Relaxed structures from a DFT study of Rh on Be's site in BeO (P63mc)

They can include metastable forms and reference structures, such as a clean host or a free molecule. Learned potentials proposed many of the starting structures, and made any amorphous part.

A periodic cell (Be111O112Rh, charge -3), relaxed in r2SCAN:
224
Lattice="-1.3454 11.6517 -4.3705 -9.4179 6.991 4.3705 9.4179 -2.3303 8.741" pbc="T T T"
O -1.348 8.531 -2.718
O -2.704 10.859 -2.68
O -4.071 13.205 -2.713
O 0.038 10.782 -2.644
Be -1.333 10.103 -2.166
Be -2.735 12.422 -2.122
O -0.046 3.478 -0.693
O -1.396 5.519 -0.532
O -2.703 7.79 -0.533
O 0.001 7.784 -0.528
O -4.053 10.085 -0.529
O -1.355 10.096 -0.506
O 1.368 10.085 -0.509
O -5.396 12.423 -0.532
O -6.707 14.725 -0.534
O -2.765 12.383 -0.437
Be -1.349 3.913 -0.015
Be -2.71 6.244 0.005
Be 0.006 6.212 -0.011
Be -4.046 8.547 0.006
Be 1.354 8.547 0.004
Be -1.346 8.553 0.003
Be -5.381 10.876 -0.003
Be -2.706 10.859 0.029
Be 0.009 10.889 -0.004
Be -6.728 13.195 0.005
Be -4.052 13.198 0.026
Be -8.054 15.528 0.006
Rh 0.273 1.395 0.141
O -6.676 8.59 1.546
O -5.39 6.218 1.646
O -4.024 8.552 1.647
O -8.047 10.887 1.603
O -5.362 10.889 1.642
O -4.042 3.887 1.651
O -1.363 3.919 1.658
O 1.351 3.908 1.693
O -2.704 6.231 1.657
O 0 6.223 1.654
O 2.704 6.225 1.661
O -1.34 8.542 1.657
O 1.352 8.541 1.659
O 4.043 8.553 1.656
O -2.688 10.862 1.679
O -0.002 10.861 1.673
O 2.681 10.878 1.656
O -9.42 13.198 1.655
O -6.72 13.199 1.654
O -4.047 13.215 1.673
O -1.354 13.206 1.652
O -8.056 15.499 1.667
O -5.379 15.532 1.65
Be 1.291 0.806 1.943
O -0.121 1.623 2.15
Be -2.682 3.103 2.182
Be -0.018 3.149 2.247
Be 2.69 3.094 2.204
Be -4.049 5.444 2.194
Be 1.353 5.442 2.183
Be 4.042 5.435 2.185
Be -1.355 5.451 2.182
Be -5.395 7.776 2.228
Be -2.696 7.776 2.194
Be 0.004 7.767 2.183
Be 2.703 7.772 2.19
Be -6.72 10.096 2.166
Be -4.037 10.094 2.196
Be -1.342 10.095 2.191
Be 1.341 10.1 2.187
Be 4.036 10.11 2.197
Be -8.069 12.415 2.213
Be -5.382 12.426 2.198
Be -2.686 12.432 2.174
Be -0.008 12.432 2.159
Be -6.722 14.747 2.192
Be -9.414 14.757 2.189
Be -4.044 14.762 2.194
Be -8.055 17.07 2.195
O -7.618 7.508 3.472
O 6.386 9.955 3.677
O -2.681 3.1 3.844
O 5.381 3.104 3.835
O -6.647 5.339 3.835
O -4.003 5.417 3.836
O 4.032 5.422 3.837
O -1.342 5.455 3.84
O 1.354 5.459 3.844
O -5.252 7.74 3.833
O 5.351 7.712 3.839
O -2.65 7.775 3.839
O 0.01 7.773 3.836
O 2.686 7.769 3.837
O -6.695 10.132 3.799
O -4.024 10.102 3.842
O -1.346 10.1 3.844
O 1.322 10.101 3.84
O 3.947 10.106 3.837
O -5.371 12.435 3.844
O -2.692 12.427 3.836
O -0.003 12.43 3.831
O -8.041 12.491 3.845
O -6.709 14.77 3.846
O -4.039 14.759 3.836
O 1.377 0.757 3.931
O 4.061 0.765 3.857
O 2.691 3.113 3.861
O 0.003 3.192 3.931
Be 0.007 1.546 4.275
Be 4.041 -0.779 4.376
Be 2.682 1.534 4.364
Be 5.382 1.55 4.371
Be -4.031 3.878 4.364
Be -1.348 3.901 4.391
Be 1.353 3.902 4.393
Be 4.032 3.876 4.37
Be -5.392 6.219 4.353
Be -2.689 6.221 4.363
Be 0.005 6.219 4.365
Be 2.698 6.219 4.364
Be 5.381 6.211 4.366
Be -8.219 6.378 4.422
Be -4.026 8.533 4.374
Be -1.334 8.548 4.369
Be 4.054 8.549 4.355
Be -6.959 8.598 4.428
Be 1.35 8.55 4.364
Be 6.802 8.629 4.383
Be -8.111 10.773 4.386
Be -5.386 10.865 4.367
Be -2.696 10.876 4.368
Be -0.009 10.883 4.367
Be 2.664 10.88 4.372
Be 5.361 10.868 4.356
Be -6.723 13.21 4.375
Be -4.035 13.206 4.372
Be -1.347 13.203 4.359
Be -5.373 15.542 4.378
O 6.694 -0.75 5.971
O 2.698 1.559 6.037
O 5.371 1.565 6.021
O -1.363 3.896 6.035
O 1.357 3.893 6.038
O 4.04 3.886 6.018
O 6.717 3.89 6.015
O -5.365 6.204 6.031
O -2.686 6.218 6.017
O 0.002 6.218 6.014
O 2.697 6.219 6.013
O 5.38 6.206 6.019
O -4.001 8.548 6.03
O -1.333 8.547 6.016
O 1.347 8.548 6.011
O 4.037 8.547 6.013
O -5.375 10.883 6.025
O -2.69 10.872 6.02
O -0.003 10.872 6.018
O 2.674 10.875 6.023
O -4.033 13.201 6.019
O -1.348 13.182 6.006
O 1.344 13.19 6.015
O -2.688 15.51 5.973
O -6.631 8.558 6.097
Be 6.726 0.781 6.544
Be -0.006 3.097 6.529
Be -4.039 5.437 6.547
Be 4.044 5.435 6.546
Be -2.684 7.771 6.548
Be 0.006 7.771 6.548
Be 2.7 7.777 6.537
Be -1.34 14.755 6.533
Be 4.031 0.781 6.558
Be 2.699 3.103 6.552
Be 5.381 3.111 6.558
Be 8.065 3.107 6.566
Be -1.348 5.442 6.554
Be 1.35 5.441 6.55
Be 6.728 5.442 6.555
Be -5.359 7.76 6.562
Be 5.385 7.763 6.552
Be -4.04 10.093 6.551
Be -1.346 10.102 6.55
Be 1.341 10.102 6.554
Be 4.026 10.101 6.552
Be -2.689 12.427 6.554
Be 0.002 12.43 6.558
Be 2.687 12.43 6.56
Be -4.02 14.763 6.58
O 4.025 0.783 8.209
O 6.706 0.793 8.193
O -0.009 3.096 8.17
O 2.699 3.102 8.187
O 5.37 3.117 8.208
O -4.03 5.434 8.199
O -1.348 5.44 8.189
O 1.347 5.441 8.182
O 4.042 5.431 8.182
O -2.688 7.773 8.186
O 0.001 7.776 8.184
O 2.694 7.782 8.168
O -1.348 10.102 8.194
O 1.339 10.1 8.197
O -2.692 12.413 8.203
O 0.004 12.409 8.208
O -1.355 14.711 8.166
Be 2.686 1.558 8.742
Be 5.379 1.557 8.74
Be -1.341 3.879 8.726
Be 1.341 3.861 8.697
Be 4.026 3.888 8.749
Be -2.695 6.222 8.726
Be -0.004 6.221 8.728
Be 2.71 6.23 8.698
Be 1.352 8.548 8.727
Be -1.352 8.55 8.726
Be -2.694 10.875 8.739
Be -0.002 10.872 8.747
Be -1.338 13.21 8.734
O 1.332 3.821 10.287
O -0.008 6.222 10.341
O -1.381 8.565 10.34
Be 1.398 5.41 10.789
Be -1.374 5.427 10.912
Be -0.004 7.801 10.913
Be 2.675 3.115 10.966

A periodic cell (Be111O112Rh, charge -2, atomic moments summing to 1 μB), relaxed in r2SCAN:
224
Lattice="-1.3454 11.6517 -4.3705 -9.4179 6.991 4.3705 9.4179 -2.3303 8.741" pbc="T T T"
O -1.344 8.537 -2.719
O 0.016 10.848 -2.708
O -2.691 10.866 -2.713
O -4.042 13.203 -2.713
Be -1.34 10.105 -2.189
Be -2.692 12.426 -2.153
O -0.08 3.608 -0.69
O -1.418 5.552 -0.527
O -2.708 7.802 -0.533
O 0.002 7.788 -0.53
O -4.041 10.095 -0.536
O -1.343 10.102 -0.527
O 1.357 10.09 -0.528
O -5.382 12.418 -0.536
O -2.727 12.403 -0.472
O -6.701 14.715 -0.534
Rh 0.221 1.647 -0.086
Be -1.39 3.96 -0.001
Be 0.009 6.214 -0.01
Be -2.722 6.26 0.01
Be 1.355 8.543 0
Be -4.045 8.555 0.006
Be -1.345 8.552 -0.001
Be -5.375 10.873 -0.003
Be -2.695 10.868 0.014
Be 0.011 10.868 0.011
Be -6.717 13.183 0.005
Be -4.039 13.197 0.015
Be -8.043 15.475 0.01
Be -5.371 15.524 -0.002
Be -9.372 17.781 -0.005
O -6.695 8.558 1.613
O -8.044 10.887 1.617
O -5.358 10.883 1.638
O 2.682 10.875 1.65
O -4.038 3.881 1.653
O -1.356 3.905 1.665
O 1.357 3.905 1.69
O -5.386 6.208 1.659
O -2.703 6.228 1.663
O 0.002 6.219 1.655
O 2.706 6.222 1.663
O -1.339 8.544 1.653
O 1.352 8.541 1.655
O 4.044 8.547 1.658
O -4.024 8.552 1.65
O -2.681 10.867 1.664
O 0.002 10.862 1.665
O -9.42 13.195 1.659
O -6.713 13.202 1.651
O -4.034 13.21 1.664
O -1.342 13.201 1.653
O -8.063 15.508 1.664
O -5.377 15.532 1.651
O -0.01 1.554 2.023
Be 1.343 0.779 2.199
Be -2.678 3.101 2.183
Be 0.003 3.108 2.214
Be 2.686 3.1 2.193
Be -4.038 5.436 2.194
Be -1.347 5.444 2.188
Be 1.352 5.439 2.183
Be 4.039 5.429 2.187
Be -5.374 7.772 2.225
Be -2.689 7.774 2.195
Be 0.005 7.763 2.184
Be 2.701 7.767 2.191
Be -6.713 10.101 2.177
Be -4.03 10.097 2.193
Be -1.342 10.092 2.192
Be 1.346 10.093 2.19
Be 4.034 10.104 2.199
Be -8.06 12.424 2.22
Be -5.374 12.426 2.194
Be -2.684 12.428 2.181
Be -0.001 12.425 2.179
Be -6.717 14.749 2.195
Be -9.416 14.75 2.193
Be -4.037 14.759 2.192
Be -8.064 17.077 2.185
O -7.65 7.426 3.658
O 6.386 9.902 3.703
O 4.051 0.769 3.843
O -2.68 3.099 3.844
O 5.381 3.1 3.837
O -6.658 5.302 3.843
O -4.012 5.419 3.84
O -1.339 5.445 3.845
O 1.351 5.446 3.847
O 4.027 5.411 3.84
O 5.344 7.687 3.839
O -5.272 7.756 3.839
O -2.655 7.771 3.842
O 0.008 7.767 3.839
O 2.684 7.761 3.84
O -6.652 10.142 3.797
O -4.009 10.105 3.84
O -1.341 10.096 3.842
O 1.325 10.094 3.84
O 3.951 10.099 3.84
O -5.358 12.442 3.841
O -2.682 12.428 3.837
O -0.001 12.424 3.835
O -8.025 12.508 3.845
O -6.704 14.778 3.844
O -4.033 14.76 3.836
O 1.384 0.749 3.899
O 0.003 3.149 3.903
O 2.691 3.099 3.855
Be 0.005 1.549 4.336
Be 4.042 -0.78 4.371
Be 2.7 1.541 4.382
Be 5.383 1.548 4.369
Be -1.341 3.891 4.385
Be 1.349 3.891 4.385
Be 4.031 3.87 4.373
Be -5.375 6.217 4.357
Be -2.684 6.216 4.368
Be 0.006 6.213 4.372
Be 2.693 6.21 4.37
Be 5.371 6.186 4.372
Be -4.018 8.541 4.372
Be -1.332 8.543 4.373
Be 1.348 8.542 4.371
Be 4.04 8.541 4.359
Be 6.714 8.543 4.357
Be -6.874 8.592 4.393
Be -8.097 10.766 4.385
Be -5.362 10.881 4.366
Be -2.685 10.875 4.371
Be -0.004 10.873 4.371
Be 2.667 10.873 4.374
Be 5.37 10.857 4.358
Be -6.713 13.217 4.376
Be -4.027 13.207 4.372
Be -1.342 13.2 4.368
Be 1.344 13.2 4.372
Be -5.37 15.543 4.378
Be -2.684 15.527 4.364
O 6.699 -0.759 5.985
O 2.695 1.553 6.035
O 5.368 1.56 6.019
O -1.351 3.89 6.035
O 1.354 3.888 6.037
O 4.034 3.882 6.024
O 6.713 3.891 6.016
O -5.375 6.205 6.023
O -2.687 6.213 6.021
O 0.003 6.213 6.024
O 2.695 6.212 6.023
O 5.378 6.205 6.024
O -4.019 8.546 6.028
O -1.335 8.54 6.023
O 1.349 8.539 6.021
O 4.04 8.541 6.016
O -5.374 10.872 6.026
O -2.686 10.867 6.022
O 0.002 10.863 6.021
O 2.685 10.866 6.025
O -4.031 13.191 6.02
O -1.342 13.18 6.017
O 1.35 13.179 6.017
O -2.685 15.497 5.985
O -6.7 8.541 6.063
Be 6.723 0.779 6.547
Be 0 3.1 6.544
Be -5.375 7.764 6.547
Be 5.389 7.766 6.549
Be -1.342 14.746 6.544
Be 4.035 0.775 6.56
Be 2.695 3.103 6.56
Be 5.377 3.108 6.56
Be 8.058 3.115 6.572
Be -4.037 5.435 6.551
Be -1.344 5.439 6.563
Be 1.349 5.438 6.562
Be 4.039 5.433 6.558
Be 6.725 5.441 6.557
Be -2.689 7.766 6.551
Be 0.006 7.763 6.561
Be 2.701 7.767 6.55
Be -4.036 10.092 6.555
Be -1.343 10.094 6.554
Be 1.348 10.092 6.559
Be 4.043 10.096 6.55
Be -2.689 12.419 6.556
Be 0.004 12.415 6.559
Be 2.698 12.415 6.558
Be -4.028 14.747 6.569
O 4.025 0.777 8.209
O 6.702 0.791 8.194
O 0 3.095 8.187
O 2.694 3.099 8.201
O 5.364 3.118 8.212
O -4.031 5.437 8.2
O -1.341 5.437 8.206
O 1.347 5.434 8.205
O 4.036 5.433 8.202
O -2.692 7.767 8.189
O 0.002 7.764 8.204
O 2.698 7.767 8.191
O -1.347 10.094 8.197
O 1.346 10.09 8.203
O -2.692 12.407 8.205
O 0.004 12.398 8.21
O -1.343 14.719 8.19
Be 5.375 1.554 8.739
Be 1.344 3.865 8.724
Be -2.692 6.218 8.735
Be 2.699 6.217 8.737
Be -1.355 8.544 8.728
Be 1.355 8.54 8.738
Be -2.693 10.866 8.742
Be -1.345 13.19 8.737
Be 4.026 3.884 8.753
Be 0.004 6.211 8.762
Be -0.001 10.857 8.751
O 1.346 3.824 10.334
O -1.388 8.566 10.341
O 0 6.209 10.401
Be 2.695 3.081 10.943
Be -1.388 5.409 10.93
Be 1.415 5.377 10.903
Be -0.011 7.842 10.915

A periodic cell (Be111O112Rh, atomic moments summing to 2.8 μB), relaxed in r2SCAN:
224
Lattice="-1.3454 11.6517 -4.3705 -9.4179 6.991 4.3705 9.4179 -2.3303 8.741" pbc="T T T"
O -1.346 8.55 -2.721
O -2.696 10.877 -2.718
O 0.006 10.876 -2.719
O -4.036 13.2 -2.719
Be -1.345 10.104 -2.184
Be -2.718 12.412 -2.103
O -0.001 3.47 -0.65
O -1.381 5.51 -0.536
O -2.699 7.79 -0.535
O 0.002 7.788 -0.534
O -4.041 10.098 -0.533
O -1.346 10.106 -0.529
O 1.349 10.098 -0.532
O -5.383 12.425 -0.532
O -2.721 12.409 -0.469
O -6.712 14.74 -0.535
Rh 0.002 1.555 -0.025
Be -1.372 3.974 -0.006
Be -2.707 6.247 0.003
Be 0.001 6.242 -0.005
Be -4.039 8.552 0
Be -1.346 8.554 0.001
Be 1.352 8.551 0.002
Be -5.38 10.876 0.002
Be -2.697 10.865 0.025
Be 0.006 10.865 0.025
Be -6.722 13.198 0
Be -4.046 13.203 0.025
Be -1.345 13.204 0.012
Be -8.053 15.503 0.003
Be -5.373 15.528 0
Be -9.353 17.797 -0.007
O 0.001 6.217 1.65
O -4.025 8.546 1.65
O -6.697 8.555 1.62
O -8.048 10.894 1.618
O 2.679 10.877 1.65
O -4.03 3.88 1.651
O -1.338 3.888 1.654
O 1.341 3.887 1.654
O -5.378 6.211 1.653
O -2.692 6.221 1.655
O 2.694 6.217 1.657
O -1.34 8.545 1.653
O 1.347 8.544 1.654
O 4.035 8.546 1.654
O -5.375 10.878 1.654
O -2.689 10.868 1.668
O -0.004 10.867 1.668
O -9.418 13.209 1.652
O -6.72 13.213 1.65
O -4.041 13.209 1.668
O -1.345 13.203 1.663
O -8.068 15.53 1.655
O -5.379 15.538 1.65
O 0 1.553 1.998
Be -2.683 3.104 2.188
Be 2.685 3.1 2.187
Be -4.03 5.434 2.187
Be -1.345 5.445 2.189
Be 1.347 5.444 2.191
Be 4.032 5.428 2.187
Be -5.358 7.767 2.183
Be -2.683 7.771 2.189
Be 0.003 7.769 2.187
Be 2.689 7.768 2.19
Be -6.722 10.1 2.174
Be -4.034 10.097 2.191
Be -1.346 10.094 2.198
Be 1.339 10.096 2.192
Be 4.015 10.1 2.184
Be -8.062 12.447 2.184
Be -5.381 12.43 2.191
Be -2.69 12.428 2.191
Be 0 12.426 2.192
Be -9.418 14.765 2.186
Be -6.72 14.763 2.188
Be -4.039 14.761 2.194
Be -8.066 17.084 2.188
Be 1.372 0.759 2.268
Be 0.001 3.137 2.269
O -7.757 7.586 3.72
O 6.415 9.916 3.72
O 4.042 0.777 3.838
O -2.681 3.102 3.842
O 2.684 3.098 3.842
O 5.379 3.105 3.836
O -6.682 5.369 3.835
O -4.018 5.426 3.836
O -1.343 5.44 3.84
O 1.345 5.439 3.842
O 4.023 5.414 3.837
O 5.338 7.7 3.835
O -5.301 7.762 3.836
O -2.667 7.769 3.839
O 0.002 7.764 3.838
O 2.676 7.759 3.839
O -6.733 10.094 3.831
O -4.032 10.099 3.84
O -1.349 10.096 3.846
O 1.325 10.095 3.841
O 3.958 10.094 3.836
O -5.38 12.428 3.841
O -2.689 12.427 3.841
O 0 12.427 3.841
O -8.036 12.501 3.837
O -6.714 14.778 3.838
O -4.04 14.755 3.838
O 1.377 0.757 3.901
O 0.001 3.142 3.903
Be 4.035 -0.774 4.372
Be 2.702 1.55 4.396
Be 5.383 1.554 4.371
Be -1.349 3.894 4.396
Be 1.352 3.893 4.398
Be 4.029 3.872 4.372
Be -5.358 6.199 4.365
Be -2.682 6.215 4.372
Be 0.001 6.214 4.376
Be 2.687 6.208 4.373
Be 5.363 6.181 4.372
Be -6.636 8.522 4.364
Be -4 8.545 4.374
Be -1.334 8.544 4.377
Be 1.339 8.542 4.374
Be 4.015 8.532 4.365
Be 6.664 8.475 4.364
Be -5.379 10.873 4.37
Be -2.691 10.876 4.375
Be -0.009 10.875 4.374
Be 2.656 10.874 4.375
Be 5.293 10.854 4.363
Be -8.046 10.964 4.364
Be -6.707 13.236 4.376
Be -4.035 13.2 4.371
Be -1.344 13.202 4.372
Be 1.346 13.202 4.371
Be -5.376 15.545 4.373
Be -2.691 15.523 4.358
O 6.699 -0.764 5.991
O 2.695 1.555 6.039
O 5.378 1.558 6.023
O -1.351 3.89 6.04
O 1.352 3.89 6.042
O 4.035 3.881 6.022
O 6.72 3.893 6.017
O -5.379 6.213 6.019
O -2.688 6.216 6.024
O 0.001 6.214 6.028
O 2.691 6.212 6.025
O 5.377 6.211 6.023
O -6.726 8.535 6.024
O -4.03 8.546 6.024
O -1.34 8.543 6.027
O 1.344 8.543 6.024
O 4.035 8.543 6.017
O -5.388 10.867 6.021
O -2.693 10.872 6.024
O -0.003 10.873 6.023
O 2.687 10.871 6.025
O -4.041 13.191 6.019
O -1.345 13.196 6.024
O 1.352 13.193 6.019
O -2.696 15.504 5.991
Be 6.724 0.781 6.544
Be -1.346 14.752 6.544
Be 4.037 0.777 6.562
Be 0 3.105 6.557
Be 2.696 3.106 6.563
Be 5.38 3.11 6.556
Be 8.062 3.128 6.552
Be -4.034 5.438 6.553
Be -1.344 5.441 6.566
Be 1.345 5.441 6.566
Be 4.036 5.432 6.555
Be 6.723 5.444 6.555
Be -5.372 7.765 6.559
Be -2.688 7.77 6.554
Be 0.002 7.765 6.561
Be 2.692 7.768 6.551
Be 5.375 7.763 6.558
Be -4.037 10.096 6.557
Be -1.346 10.099 6.555
Be 1.342 10.098 6.556
Be 4.031 10.094 6.559
Be -2.692 12.423 6.556
Be 0.002 12.424 6.556
Be 2.696 12.421 6.556
Be -4.047 14.738 6.553
O 4.036 0.776 8.211
O 6.734 0.775 8.202
O 0.001 3.101 8.2
O 2.695 3.104 8.207
O 5.379 3.112 8.209
O -4.038 5.441 8.2
O -1.342 5.441 8.22
O 1.344 5.44 8.22
O 4.04 5.434 8.202
O -2.693 7.772 8.197
O 0.002 7.765 8.217
O 2.697 7.77 8.195
O -1.347 10.102 8.201
O 1.344 10.102 8.202
O -2.693 12.422 8.207
O 0.002 12.423 8.208
O -1.344 14.763 8.202
Be 5.381 1.557 8.74
Be 1.347 3.871 8.729
Be 4.035 3.883 8.742
Be -2.701 6.223 8.728
Be 2.703 6.22 8.727
Be -1.354 8.552 8.726
Be 1.357 8.551 8.726
Be -2.693 10.874 8.739
Be -0.002 10.873 8.74
Be -1.346 13.2 8.738
Be 0.001 6.215 8.758
O 1.351 3.852 10.362
O -1.368 8.565 10.36
O 0.001 6.215 10.45
Be 2.702 3.087 10.924
Be -1.418 5.395 10.876
Be 1.419 5.395 10.876
Be 0.001 7.853 10.877

A periodic cell (Be111O112Rh, charge +2, atomic moments summing to 1 μB), relaxed in r2SCAN with forces of up to 0.17 eV/Å left:
224
Lattice="-1.3454 11.6517 -4.3705 -9.4179 6.991 4.3705 9.4179 -2.3303 8.741" pbc="T T T"
O -1.345 8.541 -2.718
O -2.698 10.853 -2.709
O -0.003 10.867 -2.713
O -4.043 13.196 -2.719
Be -1.348 10.081 -2.161
Be -2.734 12.394 -2.146
O 0.074 3.464 -0.587
O -1.359 5.494 -0.534
O -2.696 7.782 -0.531
O 0.003 7.788 -0.531
O -4.04 10.097 -0.528
O -1.347 10.102 -0.528
O 1.347 10.105 -0.532
O -5.38 12.425 -0.533
O -2.693 12.423 -0.53
O -6.717 14.755 -0.538
Rh -0.096 1.606 -0.26
Be -1.398 4.016 0.045
Be -2.708 6.25 0.009
Be 0.013 6.258 0.007
Be -4.037 8.549 0.004
Be -1.345 8.553 0.009
Be 1.351 8.557 0.005
Be -5.376 10.877 0.004
Be -2.692 10.868 0.014
Be 0 10.871 0.012
Be -6.719 13.207 -0.002
Be -4.038 13.204 0.01
Be -1.345 13.201 0.012
Be -8.057 15.509 0.004
Be -9.395 17.745 0.046
O -4.026 3.879 1.647
O -6.723 8.55 1.64
O -8.044 10.9 1.622
O -6.714 13.219 1.646
O -5.376 15.54 1.648
O -0.014 1.563 1.719
O -1.34 3.897 1.654
O 1.36 3.9 1.664
O -5.382 6.213 1.655
O -2.691 6.219 1.657
O 0.005 6.219 1.656
O 2.699 6.219 1.658
O -4.034 8.546 1.654
O -1.344 8.544 1.656
O 1.346 8.545 1.656
O 4.039 8.541 1.655
O -5.378 10.877 1.655
O -2.69 10.873 1.655
O -0.003 10.873 1.654
O 2.683 10.873 1.65
O -9.412 13.21 1.654
O -4.032 13.205 1.651
O -1.342 13.202 1.65
O -8.068 15.536 1.651
Be 1.381 0.754 2.216
Be -2.694 3.109 2.2
Be 2.704 3.112 2.21
Be 0.008 3.161 2.226
Be -4.032 5.438 2.188
Be 4.036 5.427 2.189
Be -1.344 5.465 2.203
Be 1.353 5.463 2.205
Be -5.358 7.765 2.18
Be -2.686 7.774 2.189
Be 0.001 7.776 2.191
Be 2.686 7.768 2.189
Be -6.71 10.112 2.176
Be -4.029 10.1 2.188
Be -1.346 10.098 2.19
Be 1.336 10.097 2.187
Be 4.001 10.089 2.176
Be -5.373 12.435 2.185
Be -2.688 12.426 2.188
Be 0.002 12.423 2.189
Be -8.048 12.471 2.179
Be -9.413 14.766 2.19
Be -6.716 14.769 2.186
Be -4.039 14.754 2.182
Be -8.059 17.08 2.199
O 1.347 0.775 3.837
O 4.04 0.776 3.841
O -2.684 3.103 3.835
O 0.002 3.11 3.843
O 2.688 3.098 3.845
O 5.382 3.099 3.841
O -6.715 5.417 3.836
O -4.031 5.434 3.836
O -1.341 5.439 3.844
O 1.341 5.436 3.849
O 4.023 5.409 3.839
O -7.901 7.667 3.812
O 5.34 7.693 3.836
O -5.359 7.768 3.837
O -2.683 7.767 3.839
O -0.002 7.763 3.844
O 2.678 7.756 3.84
O 6.458 9.856 3.783
O -6.723 10.106 3.842
O -4.031 10.097 3.839
O -1.347 10.096 3.84
O 1.33 10.095 3.838
O 3.983 10.083 3.834
O -5.374 12.433 3.837
O -2.686 12.426 3.837
O 0.005 12.426 3.839
O -8.03 12.503 3.838
O -6.714 14.784 3.837
O -4.036 14.757 3.83
Be -2.69 15.503 4.346
Be 4.034 -0.775 4.372
Be 2.695 1.549 4.382
Be 5.381 1.553 4.373
Be -4.03 3.882 4.372
Be -1.348 3.884 4.377
Be 1.352 3.882 4.38
Be 4.034 3.867 4.378
Be -5.365 6.204 4.376
Be -2.69 6.216 4.369
Be 0 6.216 4.373
Be 2.69 6.205 4.371
Be 5.358 6.16 4.377
Be 6.669 8.373 4.419
Be -4.007 8.548 4.375
Be -1.343 8.548 4.368
Be 1.339 8.543 4.368
Be 4.008 8.514 4.374
Be -6.612 8.582 4.417
Be -5.349 10.89 4.375
Be -2.685 10.875 4.372
Be -0.008 10.873 4.372
Be 2.652 10.871 4.375
Be 5.243 10.856 4.414
Be -7.954 11.012 4.42
Be -4.028 13.2 4.366
Be -1.341 13.193 4.367
Be 1.347 13.2 4.369
Be -6.692 13.252 4.378
Be -5.375 15.544 4.368
O 6.708 -0.78 6.004
O 2.695 1.549 6.027
O 5.393 1.546 6.033
O -1.345 3.882 6.023
O 1.349 3.88 6.027
O 4.038 3.873 6.028
O 6.725 3.888 6.021
O -5.382 6.215 6.021
O -2.691 6.215 6.022
O 0.001 6.213 6.048
O 2.693 6.207 6.026
O 5.377 6.203 6.026
O -6.723 8.547 6.027
O -4.034 8.542 6.022
O -1.343 8.544 6.024
O 1.347 8.544 6.024
O 4.035 8.538 6.02
O -5.381 10.868 6.022
O -2.69 10.87 6.023
O -0.001 10.872 6.023
O 2.689 10.872 6.022
O -4.038 13.188 6.017
O -1.343 13.198 6.023
O 1.35 13.2 6.02
O -2.695 15.499 5.991
Be 6.732 0.775 6.54
Be 8.065 3.144 6.548
Be -1.365 5.425 6.522
Be 1.366 5.422 6.525
Be 0.001 7.791 6.522
Be 2.692 7.763 6.55
Be -4.058 14.718 6.548
Be -1.348 14.734 6.545
Be 4.037 0.772 6.556
Be 0.002 3.097 6.55
Be 2.697 3.096 6.558
Be 5.384 3.104 6.557
Be -4.037 5.436 6.553
Be 4.039 5.424 6.559
Be 6.723 5.438 6.561
Be 5.363 7.747 6.574
Be -5.365 7.761 6.57
Be -2.69 7.771 6.55
Be -4.031 10.095 6.56
Be -1.346 10.102 6.553
Be 1.343 10.103 6.553
Be 4.016 10.084 6.57
Be -2.691 12.416 6.554
Be 0.003 12.42 6.553
Be 2.693 12.423 6.556
O 6.793 0.741 8.214
O 4.048 0.772 8.21
O 0.005 3.101 8.2
O 2.693 3.104 8.209
O 5.391 3.1 8.212
O -4.033 5.442 8.203
O -1.341 5.437 8.216
O 1.34 5.438 8.222
O 4.036 5.431 8.21
O -2.688 7.768 8.203
O 0.004 7.765 8.218
O 2.696 7.765 8.2
O -1.342 10.097 8.206
O 1.348 10.101 8.202
O -2.693 12.415 8.208
O 0.005 12.423 8.208
O -1.349 14.747 8.212
Be -0.003 6.216 8.443
Be 5.369 1.56 8.75
Be 1.346 3.858 8.726
Be 4.037 3.879 8.742
Be -2.711 6.224 8.722
Be 2.711 6.223 8.727
Be -1.361 8.558 8.722
Be 1.374 8.561 8.718
Be -2.693 10.867 8.739
Be 0.004 10.873 8.739
Be -1.344 13.166 8.745
O 1.343 3.875 10.381
O -1.351 8.565 10.375
Be -1.464 5.348 10.845
O -0.03 6.233 10.756
Be 0.018 7.917 10.845
Be 2.705 3.087 10.92
Be 1.424 5.391 10.855
